{"formula": "triclinic Cs2Sb2STe2Se", "sg": "P1, #1", "xc": "PET-OMAD-S (machine-learned potential)", "energy of formation [eV/atom]": -0.58}
{"formula": "B2 RuZr", "sg": "Pm-3m", "xc": "WC", "volume [Å³/atom]": 17.0, "lab value": "volume 17.16 Å³/atom (diffraction)"}
{"formula": "tetragonal TaPd2Al", "sg": "P4/mmm, #123", "case": "ε_biax = +2% in the (001) plane", "xc": "r2SCAN", "volume [Å³/atom]": 15.3}
{"formula": "orthorhombic La5SbP4", "sg": "Immm, #71", "xc": "PBEsol", "energy of formation [eV/atom]": -1.47}
{"formula": "PtNi2Cu3", "sg": "P-6m2", "xc": "EAM (force field)", "elastic constant C44 [GPa]": 39.16, "Poisson's ratio (Hill average)": 0.338, "longitudinal speed of sound in a polycrystal [km/s]": 4.215, "transverse speed of sound in a polycrystal [km/s]": 2.084, "elastic Debye temperature [K]": 304.9}
{"formula": "HfMn4Zn", "sg": "F-43m", "xc": "r2SCAN", "remark": "doubtful: a missing or small moment may come from starting with too little spin, or none", "energy of formation [eV/atom]": 0.22}
{"formula": "cubic RbCs2As", "sg": "Fm-3m, #225", "xc": "LDA", "remark": "doubtful: the gap is so narrow that the bands may be inverted", "hole mass (harmonic mean over directions) [m_e]": 0.753}
{"formula": "orthorhombic LiSi2Sb3", "sg": "Imm2, #44", "xc": "r2SCAN", "remark": "without LO-TO splitting", "top optical phonon [cm-1]": 387}